[PBEsol] TiN: the TiN(001) surface with 1 C, 1 O and 2 H added, and 1 Ti removed, structure 786863: energy from the start = 0.30 eV
[DFT-r2SCAN] tetragonal NaLi4H5 (I4/m): density = 1.00 g/cm³, energy above competing phases = 35 meV/atom, cohesive energy = 2.30 eV/atom
[DFT-r2SCAN] rhombohedral MgScAlO4 (R3m): bulk modulus = 180 GPa; vs observed: MgScAlO4 (rhombohedral YbFe2O4-type layered, R-3m): bulk modulus = 143 GPa (300 K, high-pressure synchrotron powder XRD)
[r2SCAN+rVV10] cubic Ba2Ru (Fm-3m), (110) surface (remark: perhaps lowered by a distortion): surface energy = 0.54 J/m2
[DFT-r2SCAN] cubic LaPt3S4 (Pm-3n): density = 9.28 g/cm³, energy above competing phases = 49 meV/atom, cohesive energy = 5.18 eV/atom, states at Fermi level = 0.45 per eV per atom
[r2SCAN+rVV10] monoclinic Ag2ZnTiO4 (C2/m): volume = 12.4 Å³/atom
[DFT-r2SCAN] cubic Laves phase LaAl2 (Fd-3m): density = 4.79 g/cm³, energy above competing phases = -62 meV/atom, cohesive energy = 4.25 eV/atom, states at Fermi level = 0.61 per eV per atom; vs observed: density = 4.74 g/cm³ (X-ray density)
[G0W0 from r2SCAN, before the exciton] matlockite-type BiOBr: calculated band gap by G0W0, before the exciton = 3.54 eV
[DFT-HSE06] triclinic Tl3AlTeI4 (P1): calculated band gap = 2.19 eV
[BEEF-vdW] TiSi2-type TiGe2, compare: mixture: formation energy in BEEF-vdW = -0.364 eV per atom, spread of the formation energy over BEEF-vdW's ensemble = 0.193 eV per atom, spread of the energy above the mixture of its competing phases = 120 meV per atom, share of the ensemble in which it lies below the mixture of its competing phases = 44 %
[r2SCAN+rVV10] La3AsS3 (C2): density = 5.68 g/cm³, cohesive energy = 5.92 eV/atom
[DFT-r2SCAN] hexagonal Mg2Zr (P6_3/mmc): volume = 22.1 Å³/atom
[drift-diffusion with capture rates from HSE06-corrected PBE levels and PBE couplings] Te center in silicon of thickness 4 µm and doping density 1·10¹⁶ cm⁻³: log10 of the dark current = -19.2 A/cm²
[r2SCAN (Freysoldt)] complex of one Sn impurity and an adjacent vacancy (CN = 4 vacant site) in polar-phase HfO2 with Δμ(O) = −3.9 eV: depth of the first electron = 2.62 eV, optical depth of the first electron = 4.05 eV, correlation energy U = -0.406 eV, binding energy = 0.185 eV
[HSE06, with the vacuum from r2SCAN+rVV10] monoclinic TaS2Cl2 (C2/m), (001) surface: ionisation energy by HSE06 = 5.74 eV, electron affinity by HSE06 at the most stable face = 3.59 eV
[r2SCAN+rVV10] Nb2Mo3O14 (Cm): volume = 13.2 Å³/atom
[DFT-r2SCAN] tetragonal SrLaCuO4 (I4mm), nonmagnetic calculation: volume = 13.1 Å³/atom
[band alignment in G0W0 (on r2SCAN's bands)] monoclinic Li2TiO3 (C2/m), (10-1) surface: ionisation energy by G0W0 = 7.45 eV, electron affinity by G0W0 at the most stable face = 2.20 eV
[DFT-r2SCAN] LaPdBi (P4/nmm), (111) surface: work function = 3.37 eV
[DFT-r2SCAN] hexagonal LiBaRh4 (P-6m2), (11-20) surface: surface energy = 1.07 J/m2
[DFT-PBE] cubic CaScAg2 (Fm-3m): volume = 22.6 Å³/atom
[DFT-r2SCAN] Sr3MgTa2O9 (P-3c1): net moment = 0.00 μB/atom
[r2SCAN+rVV10] Ta5Si3As (P-1), (100) surface: surface energy = 1.47 J/m2
[DFT-r2SCAN] monoclinic NaInW2O8 (P2/c): energy of formation = -2.26 eV/atom
[DFT-r2SCAN] orthorhombic Ca2CuSi (Amm2): density = 2.96 g/cm³, energy above competing phases = 61 meV/atom, cohesive energy = 3.55 eV/atom, states at Fermi level = 0.47 per eV per atom
[r2SCAN+rVV10] triclinic Sb2Te5O16F8 (P-1): volume = 11.9 Å³/atom
[DFT-r2SCAN] NaSbO3 (Fd-3m): calculated band gap = 2.48 eV; vs observed: NaSbO3 (ilmenite, R-3): band gap = 3.6 eV
[r2SCAN+rVV10] monoclinic SrCa2(O2)3 (C2/c): density = 3.68 g/cm³, energy above competing phases = 25 meV/atom, cohesive energy = 4.79 eV/atom
[HSE (33% exact exchange) defect energies in mass action] crystal of GaP with zinc doping of 10^18.3 per cm³, thermally annealed at 625 °C following 800 °C growth at anion share 0.5 under hydrogen at 10^−1.5 bar (remark: in holes, at the solubility limit): log10 of the doping limit per cm³ = 18.96
[r2SCAN] diamond (C) containing 10^18.82 B atoms/cm³, synthesized in 10^−1 bar of hydrogen at 1100 °C and subsequently heat-treated at 700 °C (remark: hydrogen from H2 or its compound with the anion, whichever gives it the lower chemical potential; in holes, at the solubility limit): log10 of the doping limit per cm³ = 18.24
[DFT-r2SCAN] tetragonal Pr2Co2Si2I (I4/mmm): density = 6.24 g/cm³, energy above competing phases = 42 meV/atom, states at Fermi level = 0.27 per eV per atom
[DFT-r2SCAN] NaPt3P (P4/nmm): density = 12.51 g/cm³, energy above competing phases = 34 meV/atom, cohesive energy = 4.85 eV/atom, states at Fermi level = 0.14 per eV per atom